Calculated properties

Within SOGGA, ordered Mg0.5Cd0.5O (space group P4/nmm, #129) (remark: without LO-TO splitting) is found to have a maximum zone-center phonon frequency (no LO-TO splitting) of 555 1/cm. Within r2SCAN, Cd2 Fe1 Rh4 Zn1 (space group P4/mmm, #123) (remark: not the ground state; without LO-TO splitting) is found to have a maximum zone-center phonon frequency (no LO-TO splitting) of 235 1/cm. Within WC, Ba1 Bi1 Li1 (space group P6_3/mmc, #194) (remark: without LO-TO splitting) is found to have a maximum zone-center phonon frequency (no LO-TO splitting) of 333 1/cm. Within r2SCAN, B2 RuGa (+1.5% biaxial strain in the (001) plane, other dimensions held) (remark: without LO-TO splitting) is found to have a maximum zone-center phonon frequency (no LO-TO splitting) of 202 1/cm. Within PBEsol, Ba3ZnO4 (space group R-3c) (remark: without LO-TO splitting) is found to have a maximum zone-center phonon frequency (no LO-TO splitting) of 569 1/cm. Co3Ir3Al5Ge (space group Cmm2) was studied in MACE-MPA-0 (machine-learned potential) (remark: without LO-TO splitting), where its maximum zone-center phonon frequency (no LO-TO splitting) equals 380 1/cm. Ag8 Si1 (space group I4/mmm, #139) was studied in MACE-MPA-0 (machine-learned potential) (remark: without LO-TO splitting), where its maximum zone-center phonon frequency (no LO-TO splitting) equals 142 1/cm. Within PBEsol, As2 Ba5 O1 Te1 (space group P4/mmm, #123) (remark: doubtful: two programs disagree under PBEsol; without LO-TO splitting) is found to have a maximum zone-center phonon frequency (no LO-TO splitting) of 271 1/cm. As2 Bi4 Te3 (space group P-3m1, #164) was studied in SevenNet-l3i5+D3(BJ) (machine-learned potential) (remark: without LO-TO splitting), where its maximum zone-center phonon frequency (no LO-TO splitting) equals 147 1/cm. Within rVV10, C3H5AuClN (space group P2_1/m, #11) (at 0.5 GPa) (remark: without LO-TO splitting) is found to have a maximum zone-center phonon frequency (no LO-TO splitting) of 3053 1/cm. C30H36Br2N2O4 (space group P-1) (at 0.5 GPa) was studied in r²SCAN+D3(BJ) (remark: without LO-TO splitting), where its maximum zone-center phonon frequency (no LO-TO splitting) equals 3206 1/cm. Within PET-OMat-S (machine-learned potential), TaNbCo5Ni (space group P4/mmm) (remark: without LO-TO splitting) is found to have a maximum zone-center phonon frequency (no LO-TO splitting) of 245 1/cm. Within GFN1-xTB (tight binding), ordered Si0.5Ge0.5 (space group P-6m2, #187) (+0.75% biaxial strain in the (10-10) plane) (remark: without LO-TO splitting) is found to have a maximum zone-center phonon frequency (no LO-TO splitting) of 359 1/cm. When Si0.5Ge0.5 (diamond-type random alloy, Fd-3m) is measured, the highest zone-centre phonon is 490 cm⁻¹ (film, 300 K, Raman scattering). Within HSE06+D3, C1 S2 (space group P4_2/mnm, #136) (remark: without LO-TO splitting) is found to have a maximum zone-center phonon frequency (no LO-TO splitting) of 1552 1/cm. Experimentally, C1 S2 (Cmce) has a highest zone-centre phonon of 1530 cm⁻¹ (ATR infrared). Within LDA, Hg1 Pb1 Se2 (space group I-42d, #122) (remark: without LO-TO splitting) is found to have a maximum zone-center phonon frequency (no LO-TO splitting) of 176 1/cm. Cr2TiNbN4 (space group Cm) was studied in PET-OMat-S (machine-learned potential) (remark: without LO-TO splitting), where its maximum zone-center phonon frequency (no LO-TO splitting) equals 611 1/cm. As4 Hf2 Ni4 Zr1 (space group I-42m, #121) was studied in PBEsol (remark: without LO-TO splitting), where its maximum zone-center phonon frequency (no LO-TO splitting) equals 273 1/cm. Hf1 Mg2 N4 Zr1 (space group P2/m, #10) was studied in PET-OMat-S (machine-learned potential) (remark: without LO-TO splitting), where its maximum zone-center phonon frequency (no LO-TO splitting) equals 641 1/cm. K2 Nb2 O7 Sr1 (space group I4/mmm, #139) was studied in PBEsol (remark: without LO-TO splitting), where its maximum zone-center phonon frequency (no LO-TO splitting) equals 801 1/cm. Within PET-MAD-S 1.6+D3(BJ) (machine-learned potential), CH4N2O (space group P2_12_12, #18) (at 1 GPa) (remark: without LO-TO splitting) is found to have a maximum zone-center phonon frequency (no LO-TO splitting) of 3606 1/cm. Mg1 Se1 Te3 Zn3 (space group R3m, #160) was studied in PET-MAD-S 1.6+D3(BJ) (machine-learned potential) (remark: without LO-TO splitting), where its maximum zone-center phonon frequency (no LO-TO splitting) equals 290 1/cm. Be2 Cd1 Hg1 S4 (space group I-42m, #121) was studied in MACE-MPA-0 (machine-learned potential) (remark: without LO-TO splitting), where its maximum zone-center phonon frequency (no LO-TO splitting) equals 482 1/cm. La1 O3 Sc1 (space group R-3c, #167) was studied in PBEsol (remark: without LO-TO splitting), where its maximum zone-center phonon frequency (no LO-TO splitting) equals 690 1/cm. ordered BiSe1.5S0.5 (space group Cm, #8) was studied in SevenNet-0+D3(BJ) (machine-learned potential) (remark: without LO-TO splitting), where its maximum zone-center phonon frequency (no LO-TO splitting) equals 240 1/cm. Within rVV10, C1 O2 (space group P4_2/mnm, #136) (at 4 GPa) (remark: without LO-TO splitting) is found to have a maximum zone-center phonon frequency (no LO-TO splitting) of 2284 1/cm. As measured, C1 O2 (alpha-C1 O2 (cubic), Pa-3) has a highest zone-centre phonon of 2344 cm⁻¹ (film, 65 K, infrared transmission spectroscopy). Ni4 Sn3 Ti1 (space group I4/mmm, #139) was studied in MACE-MPA-0 (machine-learned potential) (remark: without LO-TO splitting), where its maximum zone-center phonon frequency (no LO-TO splitting) equals 210 1/cm. Co2 Ni1 Sn1 (space group P4/mmm, #123) was studied in HSEsol (remark: without LO-TO splitting), where its maximum zone-center phonon frequency (no LO-TO splitting) equals 262 1/cm. Within PBEsol, Pt7Pb (space group Fm-3m) (remark: without LO-TO splitting) is found to have a maximum zone-center phonon frequency (no LO-TO splitting) of 185 1/cm. Pb5 Sn2 Te7 (space group Immm, #71) was studied in GFN1-xTB (tight binding) (remark: without LO-TO splitting), where its maximum zone-center phonon frequency (no LO-TO splitting) equals 193 1/cm. Within PET-OMat-S (machine-learned potential), Fe1 Ge2 Hf1 Mn1 (space group I-4m2, #119) (remark: without LO-TO splitting) is found to have a maximum zone-center phonon frequency (no LO-TO splitting) of 296 1/cm. Ag2 Nb1 O6 Ta1 (space group R3, #146) was studied in MACE-MPA-0 (machine-learned potential) (remark: without LO-TO splitting), where its maximum zone-center phonon frequency (no LO-TO splitting) equals 868 1/cm. Al1 Pt6 Y2 (space group C2/m, #12) was studied in PET-OMat-S (machine-learned potential) (remark: without LO-TO splitting), where its maximum zone-center phonon frequency (no LO-TO splitting) equals 419 1/cm.